zinc-blende InSb (F-43m) was studied in LDA (VWN), where its calculated E<sub>g</sub> equals 0.00 eV. Experiment gives InSb (F-43m) a band gap of 0.17 eV (ZnS type, 298 K).
CoW<sub>3</sub>Si<sub>8</sub> (Immm) was studied in PET-OMat-S (machine-learned potential), where its bulk modulus B equals 200 GPa.
Within PET-OMat-S (machine-learned potential), Mg<sub>4</sub>Sb<sub>2</sub>Se (P4/mmm) is found to have a V/N of 27.4 Å³ per atom.
NbLiSe<sub>3</sub> (R-3c) (at p = 2 GPa) was studied in vdW-DF-cx, where its near-Fermi-level density of states (DOS, window half-width ≈ 0.2 eV) equals 0.156 states/eV per atom.
Within HSEsol, ordered GaTe<sub>0.5</sub>Se<sub>0.5</sub> (R3m) (remark: doubtful: the step to a band edge, which was taken from another method's bands, may not hold here) is found to have a calculated minimum direct band gap of 0.744 eV. As measured, GaTe0.5Se0.5 (alloy, monoclinic, C2/m) has a band gap of 1.8 eV (nanostructure, photoluminescence).
Within PBE, PtSi (Pm-3m) (remark: doubtful: it includes the strain energy of another functional's geometry) is found to have a total energy with respect to the Pnma structure of 442.9 meV atom⁻¹.
LaTaO4 (I-4m2) (+1% uniaxial strain along [110]) was studied in PBEsol, where its a-axis length equals 4.028 angstrom, its lattice parameter c equals 11.87 angstrom, its calculated density equals 6.622 g/cm^3, its mean nearest-neighbour distance equals 2.035 angstrom, its shortest O–neighbor distance in the first coordination shell equals 1.970 angstrom and its longest O–X distance (X = first-shell neighbor) equals 2.027 angstrom.
SnInAg<sub>6</sub> (P4/mmm) was studied in PBE, where its V/N equals 19.2 Å³ per atom.
Within PBE, ordered Sc<sub>0.5</sub>Ga<sub>0.5</sub>N (C2) is found to have a calculated density of 5.542 g/cm^3, a mean nearest-neighbour distance of 2.142 angstrom, an a-axis length of 5.433 angstrom, a unit cell dimension b of 9.265 angstrom, a lattice parameter c of 5.432 angstrom and an angle between the a and c axes of the conventional cell of 110.2 deg.
Within PBE, MnPdPtCo (Pmmm) (-2.4% axial strain in the [010] direction) is found to have a total magnetic moment per atom of 0.00 μ_B/atom.
Within PBEsol, wurtzite BeO (P63mc) (+1% uniaxial strain along [11-20]) is found to have a V/N of 6.9 Å³ per atom. As measured, unstrained BeO (P63mc) has a volume of 6.90 Å³/atom (diffraction).
TiSiC<sub>2</sub> (P6<sub>3</sub>mc) was studied in PBE, where its V/N equals 11.8 Å³ per atom.
Ni<sub>3</sub>Co<sub>2</sub>Si<sub>10</sub> (I4/mmm) was studied in PBEsol, where its a-axis length equals 3.776 angstrom, its lattice parameter c equals 26.71 angstrom, its calculated density equals 5.013 g/cm^3, its mean nearest-neighbour distance equals 2.300 angstrom, its shortest Si–neighbor distance in the first coordination shell equals 2.291 angstrom and its longest Si–X distance (X = first-shell neighbor) equals 2.707 angstrom.
Within PBE, KNaO (F-43m) (at 20 GPa) is found to have an a-axis length of 5.516 angstrom, a calculated density of 3.090 g/cm^3, a mean nearest-neighbour distance of 2.389 angstrom, a shortest Na–neighbor distance in the first coordination shell of 2.389 angstrom, a longest Na–X distance (X = first-shell neighbor) of 2.389 angstrom and a relative volume change of -26.26 %.
Within MACE-MPA-0+D3(BJ) (machine-learned potential), ScAlN2 (P3m1) is found to have a V/N of 12.1 Å³ per atom.
AgCuRu (I4mm) (+1.5% (110) biaxial strain) was studied in PET-OMat-S (machine-learned potential), where its V/N equals 14.6 Å³ per atom.